r²SCAN predicts that Mg2SiO4 in P-3m1 (-2.4% biaxial strain in the (0001) plane, other dimensions held) has a mh* (harmonic average over directions) of 3.474 m₀ and a mean in-plane stress σ∥ (positive = tensile) of -7.534 GPa.
SevenNet-l3i5 (machine-learned potential) gives ScGaBr6 in Fm-3m a mean atomic volume of 37.3 A^3/atom.
r²SCAN gives TaNb3Ru2Si4 in Cm an electronic density of states near the Fermi level (within about 0.2 eV) of 0.579 states/eV per atom.
GGA-PBEsol gives WMn₂GaB₄ in Pmmm an electronic density of states near the Fermi level (within about 0.2 eV) of 0.442 states/eV per atom, a spin polarization P close to the Fermi level of 2.95 %, a maximum local spin moment of 1.204 μB, a MAE per atom (> 0 for easy axis) of 0.032 meV atom⁻¹, an E_MCA/V (easy axis positive) of 0.560 MJ/m³ and an orbital contribution to the magnetic moment of the most magnetic element of 0.002 μB.
HSE predicts that Te₂SeSO₈ in Cm has a calculated direct gap Eg,dir of 4.347 eV.
GGA-PBEsol predicts that ferruccite (NaBF4) in Cmcm has a static dielectric constant of 4.5.
SCAN gives zirconium monotelluride (ZrTe) in P6̄m2 an electronic density of states near the Fermi level (within about 0.2 eV) of 0.140 states/eV per atom.
Experiment gives unstrained MgGeO3 (C2/c) a volume of 10.88 Å³/atom (293 K, diffraction). r²SCAN predicts that orthopyroxene magnesium metagermanate (-2.25% equibiaxial strain in (001)) has a mean atomic volume of 11.0 A^3/atom.